First-principles data

When orthorhombic Y5Zr [Amm2] is calculated with r²SCAN, the atomic volume is 31.4 Å3/atom.
When NpIBrF [R3m] is calculated with r²SCAN+rVV10, the atomic volume is 28.0 Å3/atom.
When In2SnBi3 [P21/m] is calculated with r²SCAN+rVV10, the atomic volume is 29.5 Å3/atom.
When RbMnScF6 [P312] is calculated with r²SCAN+U, the atomic volume is 17.9 Å3/atom.
We ran r²SCAN+U+rVV10 on triclinic InSnVF6 [P1] and found that its atomic volume is 15.7 Å3/atom.
When trigonal Y2H2TeSe [P-3m1] is calculated with r²SCAN, the atomic volume is 18.2 Å3/atom.
We ran r²SCAN on hexagonal ScHfNi4Ga2 [P-6m2] and found that its atomic volume is 14.2 Å3/atom.
When monoclinic Tl2Cu2MnTe4 [C2/m] is calculated with r²SCAN+rVV10, the atomic volume is 26.2 Å3/atom.
When orthorhombic W3Mn3B4 [Amm2] is calculated with r²SCAN, the atomic volume is 10.3 Å3/atom.
When tetragonal dicesium disulfide (Cs2S2) [P41212] is calculated with r²SCAN+rVV10, the atomic volume is 41.1 Å3/atom. Experiment gives Cs2S2 (Immm) a volume of 43.97 Å³/atom (diffraction).
When tetragonal ordered Ta0.2Nb0.8Ir [P4/mmm] is calculated with r²SCAN, the atomic volume is 15.8 Å3/atom.
We ran r²SCAN+U on triclinic MgFe4P12O36 [P1] and found that its atomic volume is 11.8 Å3/atom.
When trigonal Ca2MgIn6 [P-3m1] is calculated with r²SCAN, the atomic volume is 26.4 Å3/atom.
We ran r²SCAN+rVV10 on orthorhombic K2B2S5 [Pnma] and found that its atomic volume is 24.4 Å3/atom.
When Hf2FeSi [Cmcm] is calculated with r²SCAN, the atomic volume is 16.4 Å3/atom.
When orthorhombic Ac3SiSe2 [Immm] is calculated with r²SCAN+rVV10, the atomic volume is 32.5 Å3/atom.